DFT results

tetragonal PbNi₉Fe₂ (space group P4/mmm) by HSE06 -> volume per atom 12.0 Å^3/atom
antiperovskite Sr₃GeO (space group Pnma) by r2SCAN -> volume per atom 25.9 Å^3/atom; vs measured: volume = 25.73 Å³/atom (diffraction)
Pb3MgSe4 (space group R-3m), +1.5% uniaxial strain along [1-100] by PBEsol -> volume per atom 26.5 Å^3/atom
trigonal Al₂NbV₃N₂ (space group P3m1), (112̄0) in-plane biaxial strain of +1.5% by PBEsol -> volume per atom 12.3 Å^3/atom
orthorhombic PbAg₂Te₃ (space group Cmc2₁) by PBEsol -> volume per atom 33.4 Å^3/atom
tetragonal Nb₂SrLi₂O₇ (space group I4/mmm), (001) in-plane biaxial strain of +1% by r2SCAN -> volume per atom 11.8 Å^3/atom; vs measured: unstrained Nb2SrLi2O7 (I4/mmm): volume = 11.76 Å³/atom (diffraction)
Ti2Rh2ZnGa (space group C2/m) by PBEsol -> volume per atom 14.8 Å^3/atom
C14H14N4O6 (space group P-1) by rVV10 -> volume per atom 8.8 Å^3/atom; vs measured: volume = 9.58 Å³/atom (150 K, diffraction)